Calculated properties

- ZnSnO3 (space group No. 160): HSE06 computed least direct gap 0.43 eV, density 5.72 g/cm³, energy above competing phases 208 meV/atom [experimental value: ZnSnO3 (R-3): optical gap = 3.7 eV (at an unstated temperature, by optical absorption)]
- GaPH3Cl (space group No. 8): r2SCAN+D4 volume 16.9 Å³ per atom
- TaVH4 (space group No. 123): r2SCAN volume 7.0 Å³ per atom
- SrSnF4 (space group P4/nmm): r2SCAN density 4.91 g/cm³, energy above competing phases 27 meV/atom, cohesive energy 4.74 eV/atom
- TiBeB (space group No. 194): a learned potential, which relaxed it where DFT didn't volume, as a learned potential alone relaxes it 9.63 Å³ per atom, formation energy, as a learned potential alone relaxes it -0.544 eV per atom, energy above rivals, as a learned potential alone relaxes it 71 meV per atom
- YAlSeO6 (space group No. 149), window: 700 1400: r2SCAN strongest Raman line between 700 and 1400 cm⁻¹ 746 cm⁻¹, scattering efficiency of the strongest Raman line between 700 and 1400 cm⁻¹ 277.7 10⁻⁹ per cm and steradian, scattering efficiency of all the Raman lines between 700 and 1400 cm⁻¹, longitudinal ones aside 328.7 10⁻⁹ per cm and steradian, share of the strongest Raman line between 700 and 1400 cm⁻¹ in the area of all above 50 cm⁻¹, longitudinal ones aside 47 %, highest vibration at Γ, without the longitudinal shift 746 cm⁻¹
- YThPd2Sn2 (space group No. 156): r2SCAN volume 23.5 Å³ per atom
- Ge(NH2)2 (space group No. 36): r2SCAN+rVV10 Fröhlich coupling α of the electrons 0.67, binding of the electrons' large polaron 40.5 meV, mass of the electrons' large polaron 0.312 mₑ, static permittivity behind the polarons 7.4, mean energy of the longitudinal polar phonons 55 meV